Simulation summary

Formula & Space group & Method & Remark & Result & experimental value \\
\hline
Ac2GeO5 & Pnma, No. 62 & r2SCAN meta-GGA & - & lattice thermal conductivity along a at 300 K by the Boltzmann equation in r2SCAN 1.19 W/(m K); lattice thermal conductivity along b at 300 K by the Boltzmann equation in r2SCAN 1.74 W/(m K); lattice thermal conductivity along c at 300 K by the Boltzmann equation in r2SCAN 1.10 W/(m K); free path beyond which half of the heat is carried at 300 K by the Boltzmann equation in r2SCAN 2.7 nm; mean lattice thermal conductivity with one isotope of each element at 300 K by the Boltzmann equation in r2SCAN 1.35 W/(m K); share of the heat-carrying phonons' scattering that is by four-phonon collisions at 300 K by the Boltzmann equation in r2SCAN 13.9 % & - \\
chalcopyrite MgSnP2 & - & r2SCAN+rVV10 & - & lattice thermal conductivity along a at 300 K by the Boltzmann equation in r2SCAN 17.92 W/(m K); lattice thermal conductivity along b at 300 K by the Boltzmann equation in r2SCAN 17.92 W/(m K); lattice thermal conductivity along c at 300 K by the Boltzmann equation in r2SCAN 20.36 W/(m K); free path beyond which half of the heat is carried at 300 K by the Boltzmann equation in r2SCAN 240.0 nm; mean lattice thermal conductivity with one isotope of each element at 300 K by the Boltzmann equation in r2SCAN 19.77 W/(m K); share of the heat-carrying phonons' scattering that is by four-phonon collisions at 300 K by the Boltzmann equation in r2SCAN 8.0 % & - \\
chalcopyrite lithium indium telluride & - & r2SCAN+rVV10 & - & lattice thermal conductivity along a at 300 K by the Boltzmann equation in r2SCAN 3.96 W/(m K); lattice thermal conductivity along b at 300 K by the Boltzmann equation in r2SCAN 3.96 W/(m K); lattice thermal conductivity along c at 300 K by the Boltzmann equation in r2SCAN 5.25 W/(m K); free path beyond which half of the heat is carried at 300 K by the Boltzmann equation in r2SCAN 110.3 nm; mean lattice thermal conductivity with one isotope of each element at 300 K by the Boltzmann equation in r2SCAN 4.46 W/(m K); share of the heat-carrying phonons' scattering that is by four-phonon collisions at 300 K by the Boltzmann equation in r2SCAN 24.1 % & - \\
CuSc5S8 & F-43m, No. 216 & r2SCAN meta-GGA & - & lattice thermal conductivity along a at 300 K by the Boltzmann equation in r2SCAN 4.22 W/(m K); lattice thermal conductivity along b at 300 K by the Boltzmann equation in r2SCAN 4.22 W/(m K); lattice thermal conductivity along c at 300 K by the Boltzmann equation in r2SCAN 4.22 W/(m K); free path beyond which half of the heat is carried at 300 K by the Boltzmann equation in r2SCAN 65.4 nm; mean lattice thermal conductivity with one isotope of each element at 300 K by the Boltzmann equation in r2SCAN 4.24 W/(m K); share of the heat-carrying phonons' scattering that is by four-phonon collisions at 300 K by the Boltzmann equation in r2SCAN 8.0 % & - \\
Hf3PdC & Cmcm, No. 63 & r2SCAN meta-GGA & without scattering by electrons; metallic, and in good metals electrons carry most of the heat; the lattice part leaves out scattering by electrons, so may be too high & lattice thermal conductivity along a at 300 K by the Boltzmann equation in r2SCAN 10.27 W/(m K); lattice thermal conductivity along b at 300 K by the Boltzmann equation in r2SCAN 4.72 W/(m K); lattice thermal conductivity along c at 300 K by the Boltzmann equation in r2SCAN 7.83 W/(m K); mean lattice thermal conductivity with one isotope of each element at 300 K by the Boltzmann equation in r2SCAN 7.88 W/(m K); lattice thermal conductivity in its best direction at 300 K by the Boltzmann equation in r2SCAN 10.27 W/(m K) & - \\
InAl4Sb5 & Imm2 & r2SCAN+rVV10 & - & lattice thermal conductivity along a at 300 K by the Boltzmann equation in r2SCAN 23.66 W/(m K); lattice thermal conductivity along b at 300 K by the Boltzmann equation in r2SCAN 15.79 W/(m K); lattice thermal conductivity along c at 300 K by the Boltzmann equation in r2SCAN 17.97 W/(m K); free path beyond which half of the heat is carried at 300 K by the Boltzmann equation in r2SCAN 487.6 nm; mean lattice thermal conductivity with one isotope of each element at 300 K by the Boltzmann equation in r2SCAN 19.38 W/(m K); share of the heat-carrying phonons' scattering that is by four-phonon collisions at 300 K by the Boltzmann equation in r2SCAN 15.3 % & - \\
sodium germanate & Cmc2_1, No. 36 & r2SCAN meta-GGA & - & lattice thermal conductivity along a at 300 K by the Boltzmann equation in r2SCAN 4.30 W/(m K); lattice thermal conductivity along b at 300 K by the Boltzmann equation in r2SCAN 4.51 W/(m K); lattice thermal conductivity along c at 300 K by the Boltzmann equation in r2SCAN 6.18 W/(m K); free path beyond which half of the heat is carried at 300 K by the Boltzmann equation in r2SCAN 24.2 nm; mean lattice thermal conductivity with one isotope of each element at 300 K by the Boltzmann equation in r2SCAN 5.02 W/(m K); share of the heat-carrying phonons' scattering that is by four-phonon collisions at 300 K by the Boltzmann equation in r2SCAN 10.1 % & - \\
lutetium tantalate & P2/c, No. 13 & r2SCAN meta-GGA & - & lattice thermal conductivity along a at 300 K by the Boltzmann equation in r2SCAN 5.50 W/(m K); lattice thermal conductivity along b at 300 K by the Boltzmann equation in r2SCAN 2.97 W/(m K); lattice thermal conductivity along c at 300 K by the Boltzmann equation in r2SCAN 5.75 W/(m K); free path beyond which half of the heat is carried at 300 K by the Boltzmann equation in r2SCAN 11.9 nm; mean lattice thermal conductivity with one isotope of each element at 300 K by the Boltzmann equation in r2SCAN 4.77 W/(m K); share of the heat-carrying phonons' scattering that is by four-phonon collisions at 300 K by the Boltzmann equation in r2SCAN 7.8 % & - \\
BaMgSbF & P4/nmm, No. 129 & r2SCAN meta-GGA & - & lattice thermal conductivity along a at 300 K by the Boltzmann equation in r2SCAN 4.31 W/(m K); lattice thermal conductivity along b at 300 K by the Boltzmann equation in r2SCAN 4.31 W/(m K); lattice thermal conductivity along c at 300 K by the Boltzmann equation in r2SCAN 2.49 W/(m K); free path beyond which half of the heat is carried at 300 K by the Boltzmann equation in r2SCAN 23.0 nm; mean lattice thermal conductivity with one isotope of each element at 300 K by the Boltzmann equation in r2SCAN 3.77 W/(m K); share of the heat-carrying phonons' scattering that is by four-phonon collisions at 300 K by the Boltzmann equation in r2SCAN 7.8 % & - \\
AgInSnSe4 & I-4, No. 82 & r2SCAN+rVV10 & - & lattice thermal conductivity along a at 300 K by the Boltzmann equation in r2SCAN 2.00 W/(m K); lattice thermal conductivity along b at 300 K by the Boltzmann equation in r2SCAN 2.00 W/(m K); lattice thermal conductivity along c at 300 K by the Boltzmann equation in r2SCAN 2.04 W/(m K); free path beyond which half of the heat is carried at 300 K by the Boltzmann equation in r2SCAN 61.8 nm; mean lattice thermal conductivity with one isotope of each element at 300 K by the Boltzmann equation in r2SCAN 2.03 W/(m K); share of the heat-carrying phonons' scattering that is by four-phonon collisions at 300 K by the Boltzmann equation in r2SCAN 19.2 % & AgInSnSe4 (alloy, I-42d): thermal conductivity = 0.47 W/(m K) (295 K) \\
BiScSe3 & P2_1/m, No. 11 & r2SCAN+rVV10 & - & lattice thermal conductivity along a at 300 K by the Boltzmann equation in r2SCAN 1.54 W/(m K); lattice thermal conductivity along b at 300 K by the Boltzmann equation in r2SCAN 2.86 W/(m K); lattice thermal conductivity along c at 300 K by the Boltzmann equation in r2SCAN 1.35 W/(m K); free path beyond which half of the heat is carried at 300 K by the Boltzmann equation in r2SCAN 37.2 nm; mean lattice thermal conductivity with one isotope of each element at 300 K by the Boltzmann equation in r2SCAN 1.98 W/(m K); share of the heat-carrying phonons' scattering that is by four-phonon collisions at 300 K by the Boltzmann equation in r2SCAN 8.7 % & - \\
Ag2Pd14Te9 & I4/m & r2SCAN meta-GGA & without scattering by electrons; metallic, and in good metals electrons carry most of the heat; the lattice part leaves out scattering by electrons, so may be too high & lattice thermal conductivity along a at 300 K by the Boltzmann equation in r2SCAN 0.83 W/(m K); lattice thermal conductivity along b at 300 K by the Boltzmann equation in r2SCAN 0.83 W/(m K); lattice thermal conductivity along c at 300 K by the Boltzmann equation in r2SCAN 0.77 W/(m K); mean lattice thermal conductivity with one isotope of each element at 300 K by the Boltzmann equation in r2SCAN 0.81 W/(m K); lattice thermal conductivity in its best direction at 300 K by the Boltzmann equation in r2SCAN 0.83 W/(m K) & - \\
ScGa3N4 & Cm, No. 8 & r2SCAN meta-GGA & - & lattice thermal conductivity along a at 300 K by the Boltzmann equation in r2SCAN 60.91 W/(m K); lattice thermal conductivity along b at 300 K by the Boltzmann equation in r2SCAN 81.43 W/(m K); lattice thermal conductivity along c at 300 K by the Boltzmann equation in r2SCAN 58.17 W/(m K); free path beyond which half of the heat is carried at 300 K by the Boltzmann equation in r2SCAN 157.0 nm; mean lattice thermal conductivity with one isotope of each element at 300 K by the Boltzmann equation in r2SCAN 69.70 W/(m K); share of the heat-carrying phonons' scattering that is by four-phonon collisions at 300 K by the Boltzmann equation in r2SCAN 3.0 % & - \\
Ba3In2O6 & I4/mmm & r2SCAN meta-GGA & - & lattice thermal conductivity along a at 300 K by the Boltzmann equation in r2SCAN 2.61 W/(m K); lattice thermal conductivity along b at 300 K by the Boltzmann equation in r2SCAN 2.61 W/(m K); lattice thermal conductivity along c at 300 K by the Boltzmann equation in r2SCAN 1.89 W/(m K); free path beyond which half of the heat is carried at 300 K by the Boltzmann equation in r2SCAN 10.2 nm; mean lattice thermal conductivity with one isotope of each element at 300 K by the Boltzmann equation in r2SCAN 2.37 W/(m K); share of the heat-carrying phonons' scattering that is by four-phonon collisions at 300 K by the Boltzmann equation in r2SCAN 19.0 % & - \\
Cd2ZnSe3 & Imm2, No. 44 & r2SCAN+rVV10 & - & lattice thermal conductivity along a at 300 K by the Boltzmann equation in r2SCAN 5.55 W/(m K); lattice thermal conductivity along b at 300 K by the Boltzmann equation in r2SCAN 4.81 W/(m K); lattice thermal conductivity along c at 300 K by the Boltzmann equation in r2SCAN 5.06 W/(m K); free path beyond which half of the heat is carried at 300 K by the Boltzmann equation in r2SCAN 128.8 nm; mean lattice thermal conductivity with one isotope of each element at 300 K by the Boltzmann equation in r2SCAN 5.22 W/(m K); share of the heat-carrying phonons' scattering that is by four-phonon collisions at 300 K by the Boltzmann equation in r2SCAN 23.8 % & Cd2ZnSe3 (alloy, P63mc): thermal conductivity = 2.449 W/(m K) (295 K, photopyroelectric diffusivity and effusivity) \\
In6TeO12 & R-3, No. 148 & r2SCAN meta-GGA & - & lattice thermal conductivity along a at 300 K by the Boltzmann equation in r2SCAN 4.56 W/(m K); lattice thermal conductivity along b at 300 K by the Boltzmann equation in r2SCAN 4.56 W/(m K); lattice thermal conductivity along c at 300 K by the Boltzmann equation in r2SCAN 6.09 W/(m K); free path beyond which half of the heat is carried at 300 K by the Boltzmann equation in r2SCAN 65.7 nm; mean lattice thermal conductivity with one isotope of each element at 300 K by the Boltzmann equation in r2SCAN 5.08 W/(m K); share of the heat-carrying phonons' scattering that is by four-phonon collisions at 300 K by the Boltzmann equation in r2SCAN 15.5 % & - \\
zircon (ZrSiO4) & - & r2SCAN meta-GGA & - & lattice thermal conductivity along a at 300 K by the Boltzmann equation in r2SCAN 20.19 W/(m K); lattice thermal conductivity along b at 300 K by the Boltzmann equation in r2SCAN 20.19 W/(m K); lattice thermal conductivity along c at 300 K by the Boltzmann equation in r2SCAN 24.08 W/(m K); free path beyond which half of the heat is carried at 300 K by the Boltzmann equation in r2SCAN 54.2 nm; mean lattice thermal conductivity with one isotope of each element at 300 K by the Boltzmann equation in r2SCAN 21.90 W/(m K); share of the heat-carrying phonons' scattering that is by four-phonon collisions at 300 K by the Boltzmann equation in r2SCAN 3.8 % & thermal conductivity = 0.0401 W/(cm K) (zircon, single crystal, in the basal plane, 318.7 K, natural crystal with some impurity), thermal conductivity = 4.8 W/(m K) (zircon, along c, 298 K) \\
ZnAlPSe & R3m, No. 160 & r2SCAN+rVV10 & - & lattice thermal conductivity along a at 300 K by the Boltzmann equation in r2SCAN 27.22 W/(m K); lattice thermal conductivity along b at 300 K by the Boltzmann equation in r2SCAN 27.22 W/(m K); lattice thermal conductivity along c at 300 K by the Boltzmann equation in r2SCAN 20.96 W/(m K); free path beyond which half of the heat is carried at 300 K by the Boltzmann equation in r2SCAN 128.9 nm; mean lattice thermal conductivity with one isotope of each element at 300 K by the Boltzmann equation in r2SCAN 26.63 W/(m K); share of the heat-carrying phonons' scattering that is by four-phonon collisions at 300 K by the Boltzmann equation in r2SCAN 12.2 % & - \\
Sc2SnTe4 & C2/m & r2SCAN meta-GGA & - & lattice thermal conductivity along a at 300 K by the Boltzmann equation in r2SCAN 0.85 W/(m K); lattice thermal conductivity along b at 300 K by the Boltzmann equation in r2SCAN 1.40 W/(m K); lattice thermal conductivity along c at 300 K by the Boltzmann equation in r2SCAN 1.03 W/(m K); free path beyond which half of the heat is carried at 300 K by the Boltzmann equation in r2SCAN 13.6 nm; mean lattice thermal conductivity with one isotope of each element at 300 K by the Boltzmann equation in r2SCAN 1.10 W/(m K); share of the heat-carrying phonons' scattering that is by four-phonon collisions at 300 K by the Boltzmann equation in r2SCAN 10.7 % & - \\
Mg2AlCr3S8 & R-3m, No. 166 & r2SCAN meta-GGA & without scattering by spins & lattice thermal conductivity along a at 300 K by the Boltzmann equation in r2SCAN 18.68 W/(m K); lattice thermal conductivity along b at 300 K by the Boltzmann equation in r2SCAN 18.68 W/(m K); lattice thermal conductivity along c at 300 K by the Boltzmann equation in r2SCAN 16.89 W/(m K); mean lattice thermal conductivity with one isotope of each element at 300 K by the Boltzmann equation in r2SCAN 18.37 W/(m K); lattice thermal conductivity in its best direction at 300 K by the Boltzmann equation in r2SCAN 18.68 W/(m K) & - \\
HgCd4Se5 & R3m, No. 160 & r2SCAN+rVV10 & - & lattice thermal conductivity along a at 300 K by the Boltzmann equation in r2SCAN 1.45 W/(m K); lattice thermal conductivity along b at 300 K by the Boltzmann equation in r2SCAN 1.45 W/(m K); lattice thermal conductivity along c at 300 K by the Boltzmann equation in r2SCAN 0.80 W/(m K); free path beyond which half of the heat is carried at 300 K by the Boltzmann equation in r2SCAN 12.9 nm; mean lattice thermal conductivity with one isotope of each element at 300 K by the Boltzmann equation in r2SCAN 1.24 W/(m K); share of the heat-carrying phonons' scattering that is by four-phonon collisions at 300 K by the Boltzmann equation in r2SCAN 37.6 % & - \\
MgZr2O5 & Cmcm, No. 63 & r2SCAN meta-GGA & - & lattice thermal conductivity along a at 300 K by the Boltzmann equation in r2SCAN 10.33 W/(m K); lattice thermal conductivity along b at 300 K by the Boltzmann equation in r2SCAN 8.12 W/(m K); lattice thermal conductivity along c at 300 K by the Boltzmann equation in r2SCAN 10.09 W/(m K); free path beyond which half of the heat is carried at 300 K by the Boltzmann equation in r2SCAN 78.9 nm; mean lattice thermal conductivity with one isotope of each element at 300 K by the Boltzmann equation in r2SCAN 9.58 W/(m K); share of the heat-carrying phonons' scattering that is by four-phonon collisions at 300 K by the Boltzmann equation in r2SCAN 7.9 % & - \\
KLaTe2 & R-3m, No. 166 & r2SCAN meta-GGA & - & lattice thermal conductivity along a at 300 K by the Boltzmann equation in r2SCAN 3.22 W/(m K); lattice thermal conductivity along b at 300 K by the Boltzmann equation in r2SCAN 3.22 W/(m K); lattice thermal conductivity along c at 300 K by the Boltzmann equation in r2SCAN 1.42 W/(m K); free path beyond which half of the heat is carried at 300 K by the Boltzmann equation in r2SCAN 21.2 nm; mean lattice thermal conductivity with one isotope of each element at 300 K by the Boltzmann equation in r2SCAN 2.66 W/(m K); share of the heat-carrying phonons' scattering that is by four-phonon collisions at 300 K by the Boltzmann equation in r2SCAN 14.3 % & - \\
Cu2HgSiTe3S & Cm & r2SCAN+rVV10 & - & lattice thermal conductivity along a at 300 K by the Boltzmann equation in r2SCAN 1.52 W/(m K); lattice thermal conductivity along b at 300 K by the Boltzmann equation in r2SCAN 1.40 W/(m K); lattice thermal conductivity along c at 300 K by the Boltzmann equation in r2SCAN 1.27 W/(m K); free path beyond which half of the heat is carried at 300 K by the Boltzmann equation in r2SCAN 34.0 nm; mean lattice thermal conductivity with one isotope of each element at 300 K by the Boltzmann equation in r2SCAN 1.34 W/(m K); share of the heat-carrying phonons' scattering that is by four-phonon collisions at 300 K by the Boltzmann equation in r2SCAN 22.0 % & - \\